Calculated properties

| compound | space group | measured | method | bulk modulus [GPa] |
|---|---|---|---|---|
| Mg3FeO4 | #221 | Mg3FeO4 (alloy, Fm-3m): bulk modulus 162 GPa (X-ray diffraction in a diamond anvil cell at 300 K) | r2SCAN+U | 170 |
| Ca4Ir7As6 | #229 | - | r²SCAN | 145 |
| Zr6C5 | C2/m | - | r²SCAN | 192 |
| Zr3SiC2 | #194 | - | r²SCAN | 176 |
| Pd3CuS | #9 | - | r²SCAN | 144 |
| ThNbC2 | R-3m | - | r²SCAN | 206 |
| TaVNi | Cmcm | - | r²SCAN | 210 |
| zinc-blende HgSe | F-43m | bulk modulus 53.8 GPa | r2SCAN+rVV10 | 53 |
| full-Heusler Fe2TaAl | - | - | r²SCAN | 242 |
| MoSi2-type Au2Al | - | - | r²SCAN | 150 |
| PtAlSi | #131 | - | r²SCAN | 166 |
| Sr4Sb6O19 | I23 | - | r²SCAN | 94 |